| crystal | symmetry | theory | largest atom-resolved magnetic moment [μB] | μ_0M_s [T] | absolute spin polarisation at the Fermi level [%] | magnetic energy difference ΔE = E$_{other}$ − E$_{FM}$ (lowest-energy other order) [meV per magnetic atom] | expt. |
|---|---|---|---|---|---|---|---|
| CaMnSi | P4/nmm | r²SCAN | 3.75 | 0.00 | 0.00 | -298 | ordered moment = 3.27 μB (powder, for Mn, neutron diffraction) |